When rhombohedral In3GaS3Se3 (R3, No. 146) (-3% biaxial strain in the (0001) plane) is calculated with r2SCAN, the average volume per atom is 22.2 Å³/atom.

When rhombohedral Ti2PtNiGe2 (titanium platinum nickel germanide) (R3m, No. 160) is calculated with PBEsol, the CBM effective mass is 2.34 m₀.

When NiPtAl2 (P4/mmm) (+1.6% uniaxial strain along [001], other dimensions held) is calculated with r2SCAN, the N(E) within ~0.2 eV of E_F is 0.423 states/eV per atom, the average Fermi velocity is 6.503 10⁵ m/s, the total energy per atom referenced to zero strain is 2.438 meV atom⁻¹ and the uniaxial stress (tension positive) is 3.556 GPa.

We ran HSE12 on GeTiO4 (Cc) (+1% biaxial strain in the (100) plane) and found that its calculated band gap E_g is 6.88 eV.

We ran HSE06 on ZrPtNi4 (F-43m) and found that its Hill-averaged Poisson ratio is 0.304, its speed of sound (longitudinal, polycrystalline) is 5.499 km/s, its shear sound speed (polycrystalline) is 2.918 km/s and its Debye characteristic temperature from elastic data is 416.9 K.

When cubic Cs2NaRhCl6 (cesium sodium rhodium chloride) (Fm-3m, No. 225) is calculated with PBEsol+DMFT, the max. long-lived d moment (PM state) is 0.020 μ_B and the maximum equal-time d-shell moment is 1.077 μ_B.

We ran vdW-DF3-opt1 on cubic Cr-Al compound CrAl4 (Im-3m, No. 229) and found that its average volume per atom is 18.0 Å³/atom.

We ran PBEsol on orthorhombic PdSi (-1.2% biaxial strain in the (100) plane) and found that its N(E) within ~0.2 eV of E_F is 0.278 states/eV per atom and its average in-plane stress (tensile positive) is -3.041 GPa.

When rhombohedral Mg2Pb3S5 (magnesium lead sulfide) (R-3m, No. 166) is calculated with optB86b-vdW, the average volume per atom is 22.7 Å³/atom.

We ran HSE06 on W3MoRu2 (Cmmm) and found that its N(E) within ~0.2 eV of E_F is 0.579 states/eV per atom.

When chalcopyrite ZnSnN2 (at 7.5 GPa) is calculated with LDA, the lowest Γ-point phonon frequency excluding acoustic modes (imaginary reported as negative) is 133.8 cm^-1.

When orthorhombic Ga2AlN3 (gallium aluminum nitride) (C2221, No. 20) is calculated with GW (G₀W₀@r2SCAN), the calculated smallest direct gap is 4.051 eV. Experimentally, Ga2AlN3 (alloy, P63mc) has a band gap of 4.09 eV (film, photoluminescence peak).

When monoclinic Tl2PbI3Cl (Cm, No. 8) is calculated with SevenNet-0 (machine-learned potential) (remark: doubtful: it relaxed to a cell whose proportions differ from the given one's by over 8%), the heat of formation is -0.89 eV/atom.

We ran HSE06 on Ga2Si2O7 (Fd-3m) (on the lattice of In2Si2O7) and found that its calculated band gap E_g is 2.48 eV.

When Hf4CO (P2/m) is calculated with HSE06, the N(E) within ~0.2 eV of E_F is 0.534 states/eV per atom, the Hill shear modulus is 103.1 GPa, the Young's modulus E in the Hill approximation is 258.0 GPa, the Hill-averaged Poisson ratio is 0.251, the speed of sound (longitudinal, polycrystalline) is 4.899 km/s and the shear sound speed (polycrystalline) is 2.823 km/s.

When rhombohedral Sc2SnTe (scandium tin telluride) (R3m, No. 160) is calculated with MS0, the N(E) within ~0.2 eV of E_F is 0.344 states/eV per atom and the average Fermi velocity is 3.627 10⁵ m/s.

When orthorhombic SrO2 (strontium oxide) (Immm, No. 71) is calculated with HSE06, the unit cell dimension a is 4.208 Å, the lattice parameter b is 4.450 Å, the length of lattice vector c is 4.907 Å, the ρ_calc is 4.322 g/cm³, the mean nearest-neighbor separation is 1.841 Å and the minimum first-shell distance around O is 1.480 Å. In the lab, SrO2 (tetragonal, I4/mmm) shows a density of 4.78 g/cm³ (298 K).

When Hf2S3Se (Pm) is calculated with r2SCAN+D3(BJ) (remark: without LO-TO splitting), the highest optical phonon frequency at Γ is 326 cm^-1.

When rhombohedral Sc3AlO6 (scandium aluminum oxide) (R-3, No. 148) is calculated with r2SCAN, the CBM effective mass is 2.82 m₀.

We ran r2SCAN on tetragonal La-Ni-Ag compound La2NiAg (P4/mmm, No. 123) and found that its in-plane ρλ product is 9.646 10⁻¹⁶ Ω m² and its product of resistivity and electron mean free path along the c direction is 11.02 10⁻¹⁶ Ω m².

When rhombohedral B3Al2P2Sb3 (R3m, No. 160) is calculated with r2SCAN (remark: without LO-TO splitting), the highest optical phonon frequency at Γ is 674 cm^-1.

When cubic BaSrHfNbO6 (F-43m, No. 216) is calculated with MACE-MPA-0 (machine-learned potential), the heat of formation is -3.19 eV/atom.

When Ni3In (P63/mmc) (-0.8% uniaxial strain along [1-100]) is calculated with r2SCAN, the N(E) within ~0.2 eV of E_F is 0.849 states/eV per atom, the spin polarization ratio near the Fermi energy is -60.78 %, the maximum local spin moment is 0.330 μ_B, the total energy per atom referenced to zero strain is 0.432 meV atom⁻¹ and the uniaxial stress (tension positive) is -1.350 GPa.

When GdTaO4 (P2/c) (+4.5% shear strain between [010] and [100]) is calculated with HSE06, the calculated band gap E_g is 5.73 eV.

When orthorhombic CdHfO3 (cadmium hafnium oxide) (Cmcm, No. 63) is calculated with r2SCAN, the static relative permittivity is 29.0.

We ran HSE06 on orthorhombic Ta-W-Co compound Ta3WCo2 (Fmm2, No. 42) and found that its average volume per atom is 14.9 Å³/atom.

When RbBrF2 (P63/mmc) (+2% biaxial strain in the (0001) plane, other dimensions held) is calculated with HSE06 (remark: without LO-TO splitting), the highest optical phonon frequency at Γ is 507 cm^-1.

We ran r2SCAN on monoclinic Cs3RbCu2P2 (cesium rubidium copper phosphide) (Pm, No. 6) (remark: without LO-TO splitting) and found that its highest optical phonon frequency at Γ is 340 cm^-1.

We ran HISS on IrAl5 (Pmmm) (+2.4% biaxial strain in the (010) plane, other dimensions held) and found that its calculated band gap E_g is 0.00 eV.

When rhombohedral Zn2Ga2O5 (zinc gallium oxide) (R3m, No. 160) (+3% biaxial strain in the (10-10) plane) is calculated with PBEsol, the average volume per atom is 11.2 Å³/atom.

When tetragonal Zr-Fe-Ni compound Zr8Fe3Ni (P422, No. 89) is calculated with PET-OMat-S (machine-learned potential), the lowest Γ-point phonon frequency excluding acoustic modes (imaginary reported as negative) is 79.64 cm^-1.

We ran r2SCAN on matlockite-type BiOBr and found that its ρ_calc is 7.728 g/cm³, its mean nearest-neighbor separation is 2.618 Å, its unit cell dimension a is 3.930 Å, its length of lattice vector c is 8.483 Å and its mean distance between the bismuth site and the 4 closest atoms is 2.329 Å. As measured, BiOBr (P4/nmm) has a density of 8.082 g/cm³ (tetragonal, 288 K) and a = 3.928, c = 8.116 Å (tetragonal).